orthorhombic BeAl2SiN4 (Pmn2_1) by r²SCAN => formation energy -1.49 eV per atom
Ag3Hg2In3Te8 (P-4) by G0W0@r²SCAN (with r²SCAN's spin-orbit coupling added) => calculated least direct gap by G0W0 with spin-orbit coupling 0.39 eV, calculated excess of the least direct gap over the band gap by G0W0 with spin-orbit coupling 0.00 eV
cubic Ta4Ni2C (tantalum nickel carbide) (Fd-3m) by r²SCAN => density 14.47 g/cm³, energy above competing phases -4 meV/atom, cohesive energy 7.43 eV/atom, states at Fermi level 0.88 per eV per atom
monoclinic Mg2ZnTe3 (magnesium zinc telluride) (Cc) by phonons at Γ and the response to a field (r²SCAN) => static permittivity, as AMSET was given it 8.3, polar phonon's effective energy 30 meV
cubic intermetallic MgTaRu2 (Fm-3m) by r²SCAN => density 11.24 g/cm³, energy above competing phases 11 meV/atom, cohesive energy 5.95 eV/atom, states at Fermi level 0.70 per eV per atom
orthorhombic intermetallic Sr3Zn8 (Immm) by r²SCAN => net magnetic moment 0.00 μB per atom
cubic intermetallic MgHfPt2 (Fm-3m) by r²SCAN => density 14.48 g/cm³, energy above competing phases 9 meV/atom, cohesive energy 5.92 eV/atom, states at Fermi level 0.44 per eV per atom
orthorhombic Sc5Sb4Te (Immm) by r²SCAN+rVV10 => shear modulus 44 GPa, Young's modulus 110 GPa
tetragonal Sr2GaSbO6 (I4/m) by r²SCAN => formation energy -2.46 eV per atom
monoclinic SiPN3 (P2_1) by r²SCAN => volume 11.2 Å³ per atom
monoclinic AlNbO4 (aluminum niobium oxide) (P2/c) by HSE => calculated band gap 4.86 eV
rock-salt NiO by HSE06, on the structure from r²SCAN+U => electronic permittivity 5.11 [observed: electronic permittivity 5.7 (experimental column of Table I)]
cubic AlP by HSE => calculated band gap 2.29 eV [observed: band gap 2.45 eV (300 K)]
(114)-oriented tetragonal Hg4Te3S surface (P-4m2) by r²SCAN+rVV10 => surface energy 0.25 J/m²
trigonal intermetallic V5Mo (P-3m1) by r²SCAN => net magnetic moment 0.00 μB per atom
tetragonal RbCu4Se3 (rubidium copper selenide) (P4/mmm) by r²SCAN+rVV10, from the optical spectrum => plasma energy of the free electrons 2.25 eV